Computed values

compound	symmetry	case	method	remark	result	experiment
NbErSi	P4/nmm, no. 129	-	HSE06 hybrid DFT	-	calculated E$_{gap}$ 0.0 eV	-
SbFeO$_{3}$	Pm, no. 6	-	r2SCAN meta-GGA	not the ground state	average volume per atom 14 Å³/atom	-
InSn$_{3}$N	Pm$\bar{3}$m, no. 221	-	DFT (PBEsol)	-	frequency of the lowest Γ-point optical mode (negative values denote imaginary frequencies) -169.7 1/cm	-
SnTaV$_{2}$	Cmcm, no. 63	lattice fixed to that of Ti$_{2}$TaSn	DFT (PBEsol)	without LO-TO splitting	highest phonon wavenumber at q = 0 (without LO–TO splitting) 250 1/cm	-
In$_{4}$NP$_{3}$	R3m, no. 160	-	r²SCAN+D3(BJ)-ATM	-	density of states within about 0.2 eV of the Fermi energy 0.044 states/eV per atom	-
TlYTe2	R3m	-	HSE06 hybrid DFT	-	average volume per atom 35 Å³/atom	-
ordered In$_{0.25}$Ga$_{0.75}$P$_{0.5}$As$_{0.5}$	R3m, no. 160	-	DFT (PBEsol)	-	average volume per atom 23 Å³/atom	-
Mg4SSe2Te	R3m	-	PBEsol+D3(BJ)	-	average volume per atom 27 Å³/atom	-
In$_{7}$P$_{4}$As$_{2}$Sb	R3m, no. 160	-	DFT (PBEsol)	without LO-TO splitting	highest phonon wavenumber at q = 0 (without LO–TO splitting) 318 1/cm	-
calcium hexafluorozirconate	Fm$\bar{3}$m, no. 225	lattice fixed to that of CaTiF$_{6}$	HSE06+BSE	-	binding energy of the first direct exciton 3.577 eV; optical gap (lowest bright exciton) 6.737 eV; n$_{BSE}$(589 nm) 1.481	-
Fe3GaSb2	P6/mmm	-	MACE-MPA-0 (machine-learned potential)	-	K$_{0}$ 108 GPa	-
AuKS$_{2}$	Pmmm, no. 47	-	MGGAC	-	calculated minimum vertical band gap 1.498 eV	-
antimony selenide	P$\bar{3}$m1, no. 164	-	rVV10	-	average volume per atom 29 Å³/atom	Sb2Se3 (Pnma): volume 27.09 Å³/atom (diffraction)
Ru2PtAl3	Cmmm	-	PET-OMat-S (machine-learned potential)	-	frequency of the lowest Γ-point optical mode (negative values denote imaginary frequencies) 105.9 1/cm	-
NiCuGe$_{4}$	R$\bar{3}$m, no. 166	-	r2SCAN meta-GGA	without LO-TO splitting	highest phonon wavenumber at q = 0 (without LO–TO splitting) 207 1/cm	-
BiCu$_{2}$Ca$_{2}$As	P$\bar{6}$m2, no. 187	-	r2SCAN meta-GGA	-	formation energy -0.7 eV per atom	-